[revTPSS] tetragonal TbVO4 (space group I4_1/amd, #141): shear modulus of a randomly oriented polycrystal = 48.7 GPa, orientation-averaged Young's modulus = 130 GPa, Poisson coefficient ν in the isotropic approximation = 0.337, elastic stiffness constant C11 = 240 GPa, elastic stiffness constant C12 = 46.0 GPa, elastic stiffness constant C13 = 83.3 GPa [lab value: C11 = 240 GPa, C12 = 55 GPa]
[PBEsol+U] cubic CoO (space group Fm-3m, #225) (remark: on the crystal relaxed again in that, with a U of 3.32 eV on Co): ε_inf = 6.57 [lab value: electronic permittivity = 4.98 (295 K, infrared reflectivity)]